Crystal & Symmetry & System & experiment & Theory & Remark & Result \\
\hline
ordered Mg$_{0.5}$Zn$_{0.5}$S$_{0.75}$Se$_{0.25}$ & Pm & neutral S-site vacancy (V$_{S}$) (site 3 of 3), supercell size: 32 atoms & - & r2SCAN+rVV10 & - & computed largest energy gap near the Fermi level 2.675 eV; computed E$_{LUMO}$ − E$_{HOMO}$ 2.675 eV \\
Cd$_6$ZnS$_7$ & F222 & - & - & DD-RSH-CAM & - & computed largest energy gap near the Fermi level 2.717 eV; computed E$_{LUMO}$ − E$_{HOMO}$ 2.717 eV \\
AgAlGeSe4 & I-4 & - & AgAlGeSe4 (phase not stated): optical gap = 2.02 eV (298 K) & ωB97X & - & computed largest energy gap near the Fermi level 6.805 eV; computed E$_{LUMO}$ − E$_{HOMO}$ 6.805 eV \\
MgP2 & Cmce & Sn substituting for P (4-fold site), 1 in 24 & - & r2SCAN+SOC & - & computed largest energy gap near the Fermi level 0.276 eV; computed E$_{LUMO}$ − E$_{HOMO}$ 0.000 eV \\
Ba2BiSbO6 & C2/m & Zn substituting for Bi, 1 in 4 & - & HSE06 hybrid DFT & - & computed largest energy gap near the Fermi level 2.622 eV; computed E$_{LUMO}$ − E$_{HOMO}$ 0.000 eV \\
HgZn2S3 & R3 & neutral Zn-on-Hg antisite (site 1 of 2), 24-atom cell & - & N12-SX & - & computed largest energy gap near the Fermi level 2.273 eV; computed E$_{LUMO}$ − E$_{HOMO}$ 2.273 eV \\
CaBiS$_2$Cl & C2/m & Sb atom occupying a Bi lattice site (Sb$_{Bi}$), 1 out of 6 & - & RS-DDH & - & computed largest energy gap near the Fermi level 3.054 eV; computed E$_{LUMO}$ − E$_{HOMO}$ 3.054 eV \\
MnSe$_2$O$_5$ & C2/c & neutral native Se interstitial (Se$_{i}$), supercell size: 32 atoms & - & HSE06 hybrid DFT & - & computed largest energy gap near the Fermi level 2.873 eV; computed E$_{LUMO}$ − E$_{HOMO}$ 2.873 eV; net spin magnetization integrated over the cell 20 μ_B; largest single-site spin moment (m$_{max}$) 4.468 μ_B \\
tetradymite-type Bi$_2$Te$_2$Se & R$\bar{3}$m & Ge atom occupying a Te lattice site (Ge$_{Te}$), 1 out of 14 & undoped Bi2Te2Se (R-3m): band gap = 0.3 eV & DD-RSH-CAM+SOC & - & computed largest energy gap near the Fermi level 0.535 eV \\
ordered In$_{0.2}$Ga$_{0.2}$Al$_{0.6}$Sb & P1 & As atom occupying a Sb lattice site (As$_{Sb}$) (next to 2 Al and 2 In), 1 out of 15 & - & HSE06 hybrid DFT & - & computed largest energy gap near the Fermi level 1.343 eV; computed E$_{LUMO}$ − E$_{HOMO}$ 1.343 eV \\
ScBiFe2O6 & Amm2 & neutral Sc-on-Fe antisite, 30-atom cell & - & HSE06 hybrid DFT & not the ground state & computed largest energy gap near the Fermi level 2.775 eV; computed E$_{LUMO}$ − E$_{HOMO}$ 2.775 eV; net spin magnetization integrated over the cell 25 μ_B; largest single-site spin moment (m$_{max}$) 3.953 μ_B \\
SnSi15 & Cm & neutral Sn-on-Si antisite (site 4 of 15), 48-atom cell & - & HSE06 hybrid DFT & - & computed largest energy gap near the Fermi level 0.327 eV; computed E$_{LUMO}$ − E$_{HOMO}$ 0.327 eV \\
Cd3HgS3Se & R3m & Al substituting for Hg, 1 in 4 & - & GGA-PBEsol & - & computed largest energy gap near the Fermi level 0.358 eV; computed E$_{LUMO}$ − E$_{HOMO}$ 0.000 eV \\
chalcopyrite AgGaS2 & I-42d & Ru substituting for Ga, 1 in 10 & undoped AgGaS2 (chalcopyrite, I-42d): band gap = 2.55 eV & B3LYP & - & computed largest energy gap near the Fermi level 1.326 eV; computed E$_{LUMO}$ − E$_{HOMO}$ 1.326 eV; net spin magnetization integrated over the cell 1 μ_B; largest single-site spin moment (m$_{max}$) 0.638 μ_B \\
ordered Cd$_{0.4}$Zn$_{0.6}$Te & Cm & - & Cd0.4Zn0.6Te (alloy, zinc blende, F-43m): optical gap = 1.7 eV (film, direct; thermally evaporated, annealed at 400 C in Ar, UV-VIS-NIR spectroscopy) & HSE06 hybrid DFT & - & computed largest energy gap near the Fermi level 1.836 eV; computed E$_{LUMO}$ − E$_{HOMO}$ 1.836 eV \\
ScAlTiO$_5$ & Cmc2$_1$ & N atom occupying an O lattice site (N$_{O}$) (site 4 of 5), 1 out of 30 & - & GGA-PBEsol & doubtful & computed largest energy gap near the Fermi level 1.984 eV \\
Ga5Al3N8 & R3m & B substituting for Ga (site 4 of 5), 5% B & - & DFT-LDA & - & computed largest energy gap near the Fermi level 2.216 eV; computed E$_{LUMO}$ − E$_{HOMO}$ 2.216 eV \\
TlZnCl$_3$ & Cc & - & - & HSEsol & - & computed largest energy gap near the Fermi level 5.233 eV; computed E$_{LUMO}$ − E$_{HOMO}$ 5.233 eV \\
KHgC2N2I & Cmcm & Sr substituting for K, 1 in 6 & - & DFT-LDA & - & computed largest energy gap near the Fermi level 2.100 eV; computed E$_{LUMO}$ − E$_{HOMO}$ 0.000 eV \\
AgNCO & P2$_1$/m & Ge atom occupying an Ag lattice site (Ge$_{Ag}$), 1 out of 8 & - & HSE06 hybrid DFT & - & computed largest energy gap near the Fermi level 1.305 eV; computed E$_{LUMO}$ − E$_{HOMO}$ 1.053 eV; net spin magnetization integrated over the cell 1 μ_B; largest single-site spin moment (m$_{max}$) 0.259 μ_B \\
Tl2ReCl6 & Fm-3m & Zn substituting for Tl, 1 in 8 & - & DD-RSH-CAM & not the ground state; doubtful: the cell's symmetry or starting geometry may have kept it from a lower structure & computed largest energy gap near the Fermi level 2.560 eV; computed E$_{LUMO}$ − E$_{HOMO}$ 2.560 eV \\
BeO & P6$_3$/m & neutral O-site vacancy (V$_{O}$), supercell size: 36 atoms & undoped BeO (bromellite, P63mc): band gap = 10.2 eV & revPBE0 & - & computed largest energy gap near the Fermi level 5.948 eV; computed E$_{LUMO}$ − E$_{HOMO}$ 5.948 eV \\
K2PdSe2 & Immm & - & - & DSH & - & computed largest energy gap near the Fermi level 2.191 eV; computed E$_{LUMO}$ − E$_{HOMO}$ 2.191 eV \\
Zn$_3$SSe$_2$ & Cm & As atom occupying a Se lattice site (As$_{Se}$) (site 1 of 4), 1 out of 12 & - & GGA-PBEsol & - & computed largest energy gap near the Fermi level 1.188 eV; computed E$_{LUMO}$ − E$_{HOMO}$ 0.000 eV \\
ScTl2BiSe4 & P2/m & neutral Bi-on-Tl antisite (site 1 of 2), 32-atom cell & - & HSEsol & doubtful & computed largest energy gap near the Fermi level 0.276 eV \\
Zr$_2$Sn$_2$PtS$_{10}$ & P$\bar{3}$m1 & neutral S-site vacancy (V$_{S}$) (site 2 of 5), supercell size: 45 atoms & - & HSE06+D3(BJ) & - & computed largest energy gap near the Fermi level 0.432 eV; computed E$_{LUMO}$ − E$_{HOMO}$ 0.432 eV \\
Li$_3$MnO$_4$ & Pmn2$_1$ & F atom occupying an O lattice site (F$_{O}$) (site 1 of 3), 12.5% F-doped & - & HSE06 hybrid DFT & - & computed largest energy gap near the Fermi level 3.435 eV; computed E$_{LUMO}$ − E$_{HOMO}$ 3.435 eV; net spin magnetization integrated over the cell 5 μ_B; largest single-site spin moment (m$_{max}$) 2.500 μ_B \\
In4Al4As3Sb5 & Cm & - & - & HSE06 hybrid DFT & - & computed largest energy gap near the Fermi level 0.890 eV; computed E$_{LUMO}$ − E$_{HOMO}$ 0.890 eV \\
NaGaBr$_4$ & Pnma & neutral Ga on the Na site (Ga$_{Na}$), supercell size: 24 atoms & - & r2SCAN meta-GGA & - & computed largest energy gap near the Fermi level 3.510 eV; computed E$_{LUMO}$ − E$_{HOMO}$ 3.510 eV \\
Cs$_2$PSe$_5$ & P$\bar{1}$ & neutral Se-site vacancy (V$_{Se}$) (site 5 of 5), supercell size: 32 atoms & - & DD-PBE0 & - & computed largest energy gap near the Fermi level 2.613 eV; computed E$_{LUMO}$ − E$_{HOMO}$ 2.613 eV \\
ordered MgPbS$_{1.75}$Se$_{0.25}$ & C2/m & Ag atom occupying a Mg lattice site (Ag$_{Mg}$) (next to 5 S and 1 Se), 1 out of 8 & - & TASK & - & computed largest energy gap near the Fermi level 1.614 eV; computed E$_{LUMO}$ − E$_{HOMO}$ 0.000 eV \\
Bi$_{12}$SnO$_{20}$ & I23 & Se atom occupying an O lattice site (Se$_{O}$) (3-fold site), 1 out of 20 & undoped Bi12SnO20 (I23): band gap = 2.86 eV (powder, 295 K, diffuse reflectance) & DSH & - & computed largest energy gap near the Fermi level 3.430 eV; computed E$_{LUMO}$ − E$_{HOMO}$ 3.430 eV \\